DFT-r2SCAN run on TaRhZn (P4/nmm) finished: formation energy = -0.40 eV per atom
DFT-r2SCAN run on ZrTa2Zn (Pmma) finished: density = 11.78 g/cm³, energy above competing phases = 66 meV/atom, cohesive energy = 5.87 eV/atom, states at Fermi level = 1.03 per eV per atom
r2SCAN+U run on Co8(AsPO7)(P2O7)3 (#1) finished: formation energy = -2.04 eV per atom
DFT-r2SCAN run on LiV7As8 (C2/m) finished: formation energy = -0.62 eV per atom
PBEsol+DMFT at 600 K with a fixed double counting, paramagnetic run on Fe5Si3 (#55), double counting: fixed, bands: pbesol, kelvin: 600 finished: paramagnet's gap by DMFT = 0.0 eV, mass enhancement by DMFT = 2.62, electronic heat capacity coefficient γ by DMFT, per formula unit = 100.1 mJ/(mol K²), paramagnet's largest lasting local moment along one axis by DMFT = 1.26 μB, largest instantaneous local moment along one axis by DMFT = 2.04 μB; vs experiment: Fe5Si3 (P63/mcm): band gap 0 eV (metallic, no gap)
DFT-r2SCAN run on Cs5KCd2O4(NO3)2 (P-1) finished: density = 4.39 g/cm³, energy above competing phases = 36 meV/atom, cohesive energy = 3.35 eV/atom
r2SCANh run on GaTi2SbO8 (#13) finished: magnetic moment = 0.00 μB per atom
a photovoltaic cell's simulation (drift-diffusion from r2SCAN and HSE06, with an input set by hand) run on YCdAsO (#129), light: lamp, lifetime: 1, gap: HSE06, bands: semilocal, shift: 0.3 (remark: with an input set by hand) finished: cell efficiency under the lamp = 27.7 %, open-circuit voltage under the lamp = 0.80 V, short-circuit current per watt under the lamp = 449 mA/W, fill factor under the lamp = 77 %
r2SCAN+rVV10 run on In33As28S7 (#146) finished: volume = 28.2 Å³ per atom
r2SCAN+rVV10 run on ZnTi2GeS6 (#33) finished: density = 3.65 g/cm³, energy above competing phases = 92 meV/atom, cohesive energy = 4.48 eV/atom
DD-RSH-CAM with spin-orbit coupling run on ZnAl2Se4 (#227) finished: calculated band gap = 2.63 eV; vs experiment: ZnAl2Se4 (I-4): band gap 3.52 eV (at 13 K, by optical spectroscopy, on a single crystal)
r2SCAN+rVV10 run on Si2O3NH (#144) finished: volume = 11.1 Å³ per atom
DFT-r2SCAN run on V3Mn4Ga (#123) finished: bulk modulus = 93 GPa
r2SCAN+rVV10 run on LiAl(CO3)2·10H2O (#2) finished: shear modulus = 16 GPa, Young's modulus = 41 GPa
DFT-r2SCAN run on Mn2Rh3O8H (#166) (remark: the magnetic order is undecided) finished: magnetic moment = 0.00 μB per atom
r2SCAN+rVV10 run on Ag2TaSbO6 (P23) finished: density = 7.43 g/cm³, energy above competing phases = 87 meV/atom, cohesive energy = 5.10 eV/atom
DFT-r2SCAN run on AgHf2O3(BO3) (#150) finished: magnetic moment = 0.00 μB per atom
DFT-r2SCAN run on BiTeS4 (#2) finished: density = 4.06 g/cm³, energy above competing phases = 41 meV/atom, cohesive energy = 2.87 eV/atom
r2SCAN+rVV10 run on Sn2O (#2) finished: formation energy = -0.93 eV per atom
DFT-r2SCAN run on AgFeS2 (#33) finished: volume = 20.9 Å³ per atom; vs experiment: AgFeS2 (I-42d): volume 20.04 Å³/atom (diffraction)
DFT-r2SCAN run on ScRuMoO6 (Pc) finished: largest atomic moment = 0.60 μB, magnetisation = 0.00 T, lead of parallel spins over the best other order = -1 meV per magnetic atom
r2SCAN+U run on SrMn3O4 (#47) finished: formation energy = -2.21 eV per atom
DFT-r2SCAN run on MgFe2Ni3Sb3 (I-4m2) finished: bulk modulus = 113 GPa
r2SCAN+rVV10 run on La2ZnNiS5 (#36) finished: volume = 20.5 Å³ per atom